Formula, Space group, Case, Method, Remark, Calculated smallest direct gap [eV], expt.
BaAlBO3F2, P-62c, -1.5% biaxial strain in the (0001) plane, PBE0@PBE, -, 9.279, unstrained BaAlBO3F2 (P-62c): optical gap 7.52 eV (UV absorption edge)
germanium dihydride, #96, applied [100]–[001] shear of +2.25%, HSE06@PBE, -, 1.995, -
H4NBr phase IV, -, -, DFT-LDA, -, 4.376, -
CdBeSSe, #156, -, HSE, -, 1.958, -
potassium hexahydridoplatinate(IV), #225, -1.2% isotropic strain within the (110) plane, GGA-PBE, -, 4.078, -
ordered Sn0.75Ge0.25Se, -, nanosheet, HSE06@PBE, -, 1.620, -
BiSb3Se6, -, "sheet, +2.25% biaxial strain in its plane", HSE06@PBE, -, 1.253, -
SnBi2Se4, -, sheet, GGA-PBE, doubtful: the gap is so narrow that the bands may be crossed or inverted, 0.295, -